First-principles data

According to GGA-PBEsol, GeSnSi4N8 (Pm) has an average electron effective mass of 0.45 m0.
At the SCAN level, neutral C_Si (3-fold site) in Ge5Si2C5 (Pm) (24-atom simulation cell) shows an average DOS within approximately ±0.4 eV of the Fermi level of 0.121 states/eV per atom.
At the GGA-PBEsol level, SiC (10-10) (P63/mmc) (d_slab = 12.4 Å) shows an average DOS within approximately ±0.2 eV of the Fermi level of 0.350 states/eV per atom.
At the WC level, Zr2HfN3 (P-3m1) shows an average DOS within approximately ±0.2 eV of the Fermi level of 0.306 states/eV per atom.
At the LAK level, GeSi5 (Imm2) shows a calculated Eg of 1.13 eV.
At the GGA-PBE level, Mo5Ta (Cmmm) shows a unit cell dimension a of 4.505 Å, a b of 13.48 Å, a lattice parameter c of 3.184 Å, a mass density of 11.35 g/cm^3, a mean NN distance of 2.733 Å and a shortest interatomic distance d_min of 2.720 Å.
At the GGA-PBEsol level, NiPtZr2 (010) (Amm2) (d_slab = 8.4 Å) shows an E_surf of 2.00 J/m2.
According to GGA-PBEsol, the (001) surface of galena (PbS) (Fm-3m) (8.9 Å film) has an E_vac − E_CBM of 3.58 eV. As measured, PbS (Fm-3m) has an electron affinity of 4.6 eV (300 K).
According to GGA-PBE, Ni2ScSi2 (I4/mmm) has an average DOS within approximately ±0.2 eV of the Fermi level of 0.695 states/eV per atom.
At the revPBE level, LiNbO3-type TaLiO3 (11-20) (d_slab = 7.8 Å) shows an ionization potential (IP) of 6.73 eV.
According to WC, Ag3Ni (111) (Pm-3m) (d_slab = 4.5 Å) (remark: doubtful) has an average DOS within approximately ±0.2 eV of the Fermi level of 0.675 states/eV per atom.
At the r²SCAN level, the (010) surface of BaSnS2 (P21/c) (12.5 Å film) shows a mean NN distance of 2.693 Å, a distance between the top and bottom atomic planes of the slab of 9.224 Å and a shortest interatomic distance d_min of 2.515 Å.
At the rev-vdW-DF2 level, ReMo2S3Se3 (Cm) shows an average DOS within approximately ±0.2 eV of the Fermi level of 0.595 states/eV per atom.
According to r²SCAN, In_Pt in vacancy-ordered double perovskite PtCs2I6 (1 of 4 replaced) (remark: doubtful) has a calculated largest energy gap near the Fermi level of 0.701 eV. When undoped PtCs2I6 (Fm-3m) is measured, the optical gap is 1.3 eV (powder, UV-vis-NIR with integrating sphere).
According to GGA-PBEsol, a nanosheet of MoSnHfS6 has a mean NN distance of 2.449 Å, a thickness between the outermost atoms of 2.829 Å, a unit cell dimension a of 6.231 Å, a Sn–neighbour distance averaged over the 6 closest atoms of 2.596 Å and a Mo–neighbour distance averaged over the 6 closest atoms of 2.416 Å.
According to HSE06@PBE, B3 MgO (110) (d_slab = 8.0 Å) has an E_vac − E_CBM of 2.30 eV. Experiment gives MgO (Fm-3m) an electron affinity of 1 eV.
According to GGA-PBEsol, Ag3Br2I (110) (I4/mmm) (d_slab = 5.8 Å) has a mean NN distance of 2.768 Å, a distance between the top and bottom atomic planes of the slab of 3.534 Å and a shortest interatomic distance d_min of 2.728 Å.
According to PET-OMAD-S (machine-learned potential), Al2Ti (Cmmm) has an E_form of -0.43 eV atom⁻¹.
At the GGA-PBEsol level, AuPb3Ag3Sb (Pmm2) shows an average DOS within approximately ±0.4 eV of the Fermi level of 0.396 states/eV per atom.
At the GGA-PBEsol level, NiCuAl3 (P-3m1) shows an incompressibility of 128 GPa.
At the r²SCAN level, TaNb2C3 (R32) shows an incompressibility of 287 GPa.
According to GGA-PBE, a (11-20) slab of Rh (approximately 8 Å thick, with Mo on the outermost Rh sites) has an electron work function of 4.03 eV.
According to GGA-PBEsol, GaAlFeMnF10 (Cm) has an E_form of -2.79 eV atom⁻¹.
At the MACE-MPA-0 (machine-learned potential) level, Al2AgNi (11-20) (R3m) (d_slab = 8.6 Å) shows an E_surf of 1.06 J/m2.
According to LDA, Sn4Cu3Au (010) (C2/m) (d_slab = 4.3 Å) has an average DOS within approximately ±0.2 eV of the Fermi level of 0.394 states/eV per atom.
At the GGA-PBE level, neutral V_In (site 3 of 4) in GaIn2N3 (P3m1) (36-atom simulation cell) shows a largest atomic spin magnetic moment of 0.495 Bohr magnetons.
At the GGA-PBE level, the (010) surface of VMo3 (Cmmm) (4.4 Å film) (remark: doubtful: it includes the strain energy of another functional's geometry) shows an E_surf of 2.75 J/m2.
At the GGA-PBEsol level, NiCoFe (I4mm) shows an average DOS within approximately ±0.2 eV of the Fermi level of 1.133 states/eV per atom, a mean Fermi velocity ⟨vF⟩ of 2.626 10⁵ m/s, a spin polarization near the Fermi level of -66.39 %, a modulus of rigidity (Hill average) of 80.17 GPa, an E_VRH of 213.4 GPa and an elastic modulus C11 of 355.0 GPa. Experimentally, NiCoFe (alloy, Fm-3m) has a Young's modulus of 174 GPa (isotropic average from single-crystal sound velocities). Experimentally, NiCoFe (Fm-3m) has a shear modulus of 60 GPa (polycrystal).
At the PET-OMat-S (machine-learned potential) level, CrVTe3 (R-3) (remark: doubtful: the cell and its end members may not have kept one structure) shows an enthalpy of mixing ΔH_mix from the R-3 end members V2Te3 and Cr2Te3 of 0.659 meV per atom.
At the GGA-PBEsol level, the (0001) surface of hcp Ag (P63/mmc) (11.8 Å film) shows an E_surf of 1.00 J/m2. Experimentally, Ag (Fm-3m) has a mean surface energy of 1.14 J/m².
According to vdW-DF-cx, a nanosheet of Hf4S5Se3 (Cm) (thickness 1 layer) (remark: doubtful: it includes the strain energy of another functional's geometry) has an E_form of -1.56 eV atom⁻¹.
According to GGA-PBEsol, Ge_In in SnInAg6 (P4/mmm) (1 of 4 replaced) has a substitution energy E_sub of 0.61 eV.